Crystal & Symmetry & System & Functional & Remark & Result & experimental value \\
\hline
SnS, doped with 10^19.43 cm⁻³ Na and 10^20.7 cm⁻³ Ge, grown at 200 °C with anion share 1 & - & - & VASP (PBEsol with hybrid band edges) & an upper limit & log10 of the number of compensating elementary charges per cm³ 12 & - \\
Ca3Mg2Sb2Te2 & R-3m & - & DFT (r2SCAN) & - & net magnetization 0.00 Bohr magnetons per atom & - \\
GaIn$_3$As$_4$ (ε = −1.15%) & - & - & golden rule with model ε(q) on k·p from HSE with spin-orbit coupling, exact exchange interpolated by composition & - & log10 of the direct electron Auger coefficient C$_n$ -28.22 cm⁶/s & - \\
20 µm, 4×10¹⁵ cm⁻³ doped 3C-AlGaN$_2$ drift region & - & - & PBE bands corrected to HSE06 with PBE electron-phonon scattering, in energy-diffusion and device equations & - & BV 3860 V & - \\
TiTe$_3$ & P2$_1$/m & - & rev-vdW-DF2 & - & D(E$_F$) 0.397 per eV per atom & - \\
ErOs3B2 & P6/mmm & compare: mixture & DFT (PBEsol) & 4f levels left out & E$_g$ (PBEsol) 0.00 eV & - \\
Si$_3$Ge/Si with Ga–Sb pairs at +1% strain & - & - & DFT (PBEsol) & - & absolute barrier strain 0.108 % & - \\
CdCl$_2$ & R-3m & - & HSE06+D3 & - & calculated energy band gap 4.92 eV & band gap 6.4 eV (single crystal, near-normal-incidence reflectance) \\